First-principles data

SnSiGeO₆ [P1], (001) biaxial strain, ε = -1.5% by PBE → volume per atom 14.9 Å3/atom
ReSTe [F4̄3m] by revPBE → volume per atom 22.5 Å3/atom [expt.: volume 21.11 Å³/atom (296 K, diffraction)]
hcp Rh [P63/mmc], at 4.5 GPa by SevenNet-l3i5 (machine-learned potential) → volume per atom 14.0 Å3/atom [expt.: Rh (Fm-3m) at ambient pressure: volume 13.75 Å³/atom (diffraction)]
LiAuCuTl [F4̄3m] by PBEsol → volume per atom 15.9 Å3/atom
C1b MnPtSn by r2SCAN → volume per atom 19.9 Å3/atom [expt.: volume 20.47 Å³/atom (diffraction)]
RbF [Fm3̄m], ε_[110] = +2%, uniaxial by LDA → volume per atom 20.5 Å3/atom [expt.: unstrained RbF (Fm-3m): volume 22.43 Å³/atom (diffraction)]
rock-salt GeSe [Fm-3m] by PET-OMAD-S (machine-learned potential) → volume per atom 21.5 Å3/atom [expt.: GeSe (Pnma): volume 22.91 Å³/atom (diffraction)]
ordered AlSe₀.₇₅S₀.₂₅ [P3m1], (0001) biaxial strain, ε = +1.5% by revPBE+D3(BJ) → volume per atom 23.5 Å3/atom
MgGe₃O₄ [I4mm] by rev-vdW-DF2 → volume per atom 14.5 Å3/atom
NbSnSe3Te [P3m1] by rVV10 → volume per atom 25.9 Å3/atom
TiC [P6₃/mmc] by PET-OMAD-S (machine-learned potential) → volume per atom 12.0 Å3/atom [expt.: TiC (Fm-3m): volume 10.13 Å³/atom (diffraction)]
Mo₂C [Pbcn], (001) biaxial strain, ε = +2% by MACE-MPA-0 (machine-learned potential) → volume per atom 12.6 Å3/atom
rock-salt TiN [Fm-3m], -0.5% uniaxial strain along [110] by PBE → volume per atom 9.6 Å3/atom [expt.: unstrained TiN (Fm-3m): volume 9.49 Å³/atom (diffraction)]
ordered Zn₀.₅Cd₀.₅Te [P4̄m2] by Stillinger-Weber (force field) → volume per atom 31.1 Å3/atom
LiAsSe₂ [C2/m], C2/m before relaxation by PBEsol → volume per atom 20.5 Å3/atom [expt.: LiAsSe2 (Cc): volume 21.74 Å³/atom (100 K, diffraction)]
TaSi₂ [I4/mmm] by LDA → volume per atom 14.2 Å3/atom [expt.: TaSi2 (P6422): volume 14.47 Å³/atom (diffraction)]
BaPbTi₂O₆ [P4/mmm], (001) biaxial strain, ε = -0.75% by SevenNet-0 (machine-learned potential) → volume per atom 12.7 Å3/atom
Pd3Ni [C2/c] by LDA → volume per atom 13.3 Å3/atom
Ta₃Ti [Cmmm] by PET-MAD-S 1.6 (machine-learned potential) → volume per atom 17.9 Å3/atom
La₃TiSc₂O₉ [Cmmm] by r2SCAN → volume per atom 13.1 Å3/atom
ordered GaTe₀.₅Se₀.₂₅S₀.₂₅ [P3m1], ε_[112̄0] = -2.4%, uniaxial by PBE+D3(BJ) → volume per atom 26.1 Å3/atom
layered perovskite Sr2MoO4 [I4/mmm] by PET-OMat-S (machine-learned potential) → volume per atom 14.9 Å3/atom
PtPdTe₄ [P2₁/c] by PBEsol → volume per atom 23.8 Å3/atom
BeAu [Pm3̄m] by r2SCAN → volume per atom 12.8 Å3/atom [expt.: BeAu (P213): volume 12.71 Å³/atom (diffraction)]
Fe [Fm3̄m] by SevenNet-0 (machine-learned potential) → volume per atom 10.7 Å3/atom [expt.: volume 11.58 Å³/atom (diffraction)]
delafossite-type CuTaN₂ by r2SCAN → volume per atom 12.4 Å3/atom [expt.: volume 12.38 Å³/atom (293 K, diffraction)]
ordered Hf₀.₂₅Zr₀.₂₅Ti₀.₅Si [Pm], (010) biaxial strain, ε = +2.25% by PBEsol → volume per atom 16.3 Å3/atom
Cd₂WGeO₆ [R3] by PBE → volume per atom 13.4 Å3/atom
LiMnO2 [Pmmn], +1.5% biaxial strain in the (010) plane by PET-OMat-S+D3(BJ) (machine-learned potential) → volume per atom 9.5 Å3/atom [expt.: unstrained LiMnO2 (Pmmn): volume 9.23 Å³/atom (diffraction)]
ordered In₀.₅Ga₀.₂₅Al₀.₂₅Sb [Cm], (001) biaxial strain, ε = +4.5% by LDA → volume per atom 32.4 Å3/atom
IrNiC [Fdd2] by PBE → volume per atom 11.3 Å3/atom
L12 TiCo3 [Pm-3m] by PBEsol → volume per atom 11.2 Å3/atom [expt.: volume 11.38 Å³/atom (diffraction)]